Calculated properties

TaV₃CN₃ (space group P4mm) | PBEsol | elastic constant C33 542.1 GPa | elastic constant C44 124.6 GPa | Poisson's ratio (Hill average) 0.284 | longitudinal speed of sound in a polycrystal 7.914 km/s | transverse speed of sound in a polycrystal 4.350 km/s | elastic Debye temperature 689.7 K
intermetallic Mg₂HfZn₆ (space group P6/mmm) | HSE06 | density of states within about 0.2 eV of the Fermi level 0.394 states/eV per atom
cesium scandium sulfide CsScS₂ (space group P6₃/mmc), under 3 GPa pressure | r²SCAN+D3(BJ)-ATM | static dielectric constant 12
chromium phosphide CrP (space group Cmcm) | r2SCAN | density of states within about 0.2 eV of the Fermi level 0.845 states/eV per atom | mean Fermi velocity 2.666 10⁵ m/s
intermetallic Ta₂Pb (space group I4/mmm) | HSEsol | density of states within about 0.2 eV of the Fermi level 0.291 states/eV per atom | mean Fermi velocity 6.257 10⁵ m/s | shear modulus (Hill average) 91.65 GPa | Young's modulus (Hill average) 234.4 GPa | elastic constant C11 273.2 GPa | elastic constant C12 146.3 GPa
ScSH (space group P-6m2) | HSE06 | volume 12 Å³/atom
BaYAgS2Te (space group Cmcm) | r2SCAN | highest zone-centre vibration of the computed cell 263.3 cm⁻¹
intermetallic Ir₂PtAl₄ (space group R-3m) | HSE06 | calculated band gap 0.0 eV
mercury cadmium oxide HgCd₃O₄ (space group Pmmm), uniaxial strain ∥ [010]: -1.5% | PBEsol | volume 13 Å³/atom
intermetallic Cu₃AgIn (space group Cm) | r2SCAN | volume 15 Å³/atom
ZnTe (space group F-43m) | r2SCAN | volume 29 Å³/atom [lab value: volume 28.08 Å³/atom (diffraction)]
LaTeF (space group P4/nmm) | PET-MAD-S 1.6 (machine-learned potential) (remark: without LO-TO splitting) | highest zone-center phonon 256 cm-1